formula & symmetry & experiment & method & result \\
\hline
Zn5Se2Te3 & R3m & - & PBE & theoretical density 5.323 g/cm³; mean nearest-neighbour distance 2.566 angstrom; lattice parameter a 4.250 angstrom; c 51.90 angstrom; avg. NN distance at the Zn site (4 neighbors) 2.602 angstrom \\
hexagonal AgH & P6_3mc, no. 186 & - & PBEsol & theoretical density 8.333 g/cm³; mean nearest-neighbour distance 1.916 angstrom; lattice parameter a 3.149 angstrom; c 5.052 angstrom; avg. NN distance at the H site (4 neighbors) 1.917 angstrom \\
baddeleyite-type TiO2 & P21/c & density = 4.72 g/cm³ (akaogiite) & PBE & theoretical density 4.435 g/cm³; mean nearest-neighbour distance 1.907 angstrom; lattice parameter a 4.855 angstrom; unit-cell edge length b 4.905 angstrom; c 5.105 angstrom; conventional unit cell angle β 100.3 deg \\
cubic WO3 & - & a = 3.772 Å (powder); WO3 (P21/c): density = 7.16 g/cm³ (crystalline, approximate) & LDA & theoretical density 7.067 g/cm³; mean nearest-neighbour distance 1.895 angstrom; lattice parameter a 3.791 angstrom; shortest W–X distance (X any atom) 1.895 angstrom \\